First-principles data

PBEsol run on Ti₂FeCo (space group No. 123) finished: density = 6.989 g/cm³, mean distance to the nearest neighbour = 2.533 Å, mean distance from Fe to its 8 nearest neighbours = 2.533 Å, mean distance from Co to its 8 nearest neighbours = 2.533 Å
PET-OMat-S (machine-learned potential) run on GeCu₂O₄ (space group No. 70), In_{Ge}, 1-in-4 replacement finished: substitution energy = 1.16 eV
PET-MAD-S 1.6 (machine-learned potential) run on zinc tin antimonide (space group No. 122), (110) face, 4.4 Å slab finished: surface energy = 0.48 J/m2
PBE run on VWO5 (space group Pmma) finished: density = 6.288 g/cm³, mean distance to the nearest neighbour = 1.853 Å, lattice constant a = 7.459 Å, lattice constant b = 3.736 Å, lattice constant c = 5.967 Å, mean distance from V to its 4 nearest neighbours = 1.833 Å
PBE+D4 run on Cs2FI (space group P4/mbm) (remark: doubtful: it includes the strain energy of another functional's geometry) finished: energy of formation = -2.16 eV/atom
PBE run on Zr2Au (space group I4/mmm), Pt substituting for Au, 1 in 9 finished: lattice constant a = 3.308 Å, lattice constant c = 11.60 Å, mean distance from the doped site to its 12 nearest neighbours = 3.087 Å, change in volume per atom = -0.599 %
HSE06 run on Si₃Ge₂Sn (space group No. 156), O_{Ge} (next to 3 Ge and 1 Si), 1-in-8 replacement finished: calculated widest gap near the Fermi level = 0.696 eV, calculated gap between filled and empty levels = 0.696 eV
HSE06@PBE run on SnGe2SeTe2 (space group P3m1), (11-20) surface, 4.2 Å film finished: calculated smallest direct gap = 1.556 eV
r2SCAN run on indium(II) selenide (space group No. 58), (010) face, 5.5 Å slab finished: work function = 4.61 eV; vs measured: InSe (R3m): work function = 4.5 eV ((001) face, XPS secondary-electron cutoff)
PET-OMAD-S (machine-learned potential) run on Ag (space group Fm-3m) finished: volume = 16.6 Å³/atom; vs measured: volume = 16.87 Å³/atom (diffraction)
PBEsol run on gallium monophosphide, Si_{P}, 1-in-16 replacement finished: lattice constant a = 5.444 Å, mean distance from the doped site to its 4 nearest neighbours = 2.363 Å, change in volume per atom = 0.494 %
PBE+D3(BJ) run on BiSbTe₃ (space group No. 160) finished: volume = 32.6 Å³/atom
PBE+rVV10L+U run on chromium oxide bromide, atomically thin sheet finished: calculated band gap = 1.57 eV
PBE run on WC-type niobium(III) nitride, (11-20) face, 4.4 Å slab finished: work function = 3.87 eV; vs measured: NbN (phase not stated): work function = 3.92 eV
r2SCAN+D4 run on gold diantimonide (space group No. 205), (001) face, 13.6 Å slab finished: density of states within about 0.2 eV of the Fermi level = 0.359 states/eV per atom
MACE-MPA-0+D3(BJ) (machine-learned potential) run on AlYO₃ (space group No. 156) (remark: doubtful: it relaxed to a cell whose proportions differ from the given one's by over 8%) finished: energy of formation = -3.22 eV/atom; vs measured: AlYO3 (perovskite, Pnma): formation enthalpy = -1813.4 kJ/mol (298 K)